compound; experiment; functional; result
titanium dioxide(B); "TiO2 (P42/mnm): Poisson's ratio = 0.28 (296 K, purity 99.6%, sample density 4.01 g/cm3), longitudinal speed of sound = 9.26 km/s (Voigt-Reuss-Hill average of measured elastic constants); TiO2 (phase not stated): shear modulus = 115 GPa, Young's modulus = 282 GPa; TiO2 (rutile, P42/mnm): transverse speed of sound = 5.04 km/s, Debye temperature = 780.1 K (298 K, from elastic constants, Hill average of single-crystal elastic constants, ultrasonic pulse)"; MACE-MPA-0 (machine-learned potential); "G_Hill 59.47 GPa; E_VRH 159.5 GPa; VRH Poisson's ratio 0.341; longitudinal sound velocity vl (polycrystalline) 8.280 km s⁻¹; transverse sound velocity vt of the polycrystalline aggregate 4.069 km s⁻¹; Debye temperature derived from elastic moduli 589.2 K"
brucite-type H2NiO2; -; vdW-DF-C09; "G_Hill 49.69 GPa; E_VRH 125.2 GPa; elastic stiffness constant C11 189.9 GPa; elastic stiffness constant C12 84.46 GPa; elastic stiffness constant C13 45.81 GPa; elastic stiffness constant C33 102.7 GPa"